When α-WB (space group I41/amd) is calculated with DFT (r2SCAN), the bulk modulus is 362 GPa. As measured, it has a bulk modulus of 381 GPa (powder, radial X-ray diffraction in a diamond anvil cell to 36 GPa).

When Fm-3m Au(110) on P31c Ge3N4(10-10) is calculated with r2SCAN+rVV10 (remark: this method failed a lab check: work of separation), the work of separation is 1.64 J/m².

We ran DFT (r2SCAN) on LiZnBe₅BO₈ (space group P4̄2m) and found that its energy of formation is -2.64 eV per atom.

We ran DFT (r2SCAN) on Hf₆RuSb₂ (101̄0) (space group P6̄2m) and found that its surface energy is 1.57 J/m².

When MoAl₃ (space group Immm) is calculated with DFT (r2SCAN), the net moment is 0.00 μB per atom.

We ran DFT (r2SCAN) on the (105) surface of ZrTa2C2 (space group Immm) and found that its surface energy is 2.51 J/m².

We ran r2SCAN+rVV10 on Os (101̄1)/Cu₂ZnGeSe₄ (103) and found that its shortest distance across is 2.44 Å and its interface dipole is 0.698 eV.

When arsenene monolayer/Ti (112̄0) is calculated with r2SCAN+rVV10 with HSE06 band edges (remark: the sheet didn't stay whole; this method failed a lab check: a barrier's change between two contacts, against spectra), the electron barrier is 1.35 eV and the hole barrier is 0.755 eV.